DFT results

Experiment gives unstrained Cs2PoI6 (Fm-3m) a volume of 45.52 Å³/atom (diffraction). According to optB88-vdW, Cs2PoI6 (Fm-3m) (+1.5% (110) biaxial strain) has a volume of 49 Å³/atom.